Computed values

BN (space group F4̄3m) by DFT-PBE → shear modulus (Hill average) 381.5 GPa, Young's modulus (Hill average) 852.6 GPa, elastic constant C11 779.4 GPa, elastic constant C12 167.3 GPa, elastic constant C44 442.1 GPa [experimental value: shear modulus 405 GPa (cubic, polycrystal, 298 K), Young's modulus 850 GPa (cubic, ceramic, 298 K), C11 820 GPa (cubic, 298 K), C12 190 GPa, C44 480 GPa (cubic)]
ZnTe (space group F-43m) by DFT-PBEsol → shear modulus (Hill average) 24.45 GPa, Young's modulus (Hill average) 63.23 GPa, elastic constant C11 72.09 GPa, elastic constant C12 40.38 GPa, elastic constant C44 32.69 GPa, highest zone-centre vibration of the computed cell 183.9 cm⁻¹ [experimental value: shear modulus 23.5 GPa, Young's modulus 61.1 GPa, C11 71.34 GPa (cubic, single crystal, 298 K, constant E), C12 40.78 GPa (cubic, single crystal, 298 K), C44 30.8 GPa (cubic)]